Calculated properties

With optB88-vdW, we obtain for a 2D form of monoclinic HfSe8Ta2Zr in C2/m (1 layer) a work function of 5.06 eV. With HISS, we obtain for Co2FeSi in Fm-3m a density of states within about 0.4 eV of the Fermi level of 0.107 states/eV per atom, a spin polarisation near the Fermi level of 99.33 % and a largest spin moment on one atom of 3.373 μB. Experimentally, it has an ordered moment of 2.6 μB (L2_1 full Heusler, for Fe, 300 K, XMCD at L2). With HISS, we obtain for rhombohedral C2FSc4 in R-3m a theoretical band gap of 0.00 eV. Calculations on TaCrGaC in P-6m2 with DFT (r2SCAN) yield a lattice constant a of 3.024 Å and a lattice constant c of 13.12 Å. With hybrid DFT (HSE06), we obtain for tetragonal Hf2N4NbTi in I-4m2 a density of states within about 0.4 eV of the Fermi level of 0.355 states/eV per atom. With HSE12, we obtain for an indium dopant on a manganese site (In_Mn) in a sheet of Cl3HMn (1 in 6) (remark: not the ground state; doubtful) an ionization potential of 6.11 eV. With hybrid DFT (HSE06), we obtain for a nitrogen dopant on a carbon site (N_C) (next to 6 Nb) in trigonal C2MoNb2Ta in P3m1 (1 in 8) a substitution energy of -0.82 eV. With DFT (PBEsol), we obtain for neutral carbon at an interstitial site (C_i) in tetragonal In8Mg2Ni in P4/mmm (33-atom cell) a density of states within about 0.4 eV of the Fermi level of 0.417 states/eV per atom.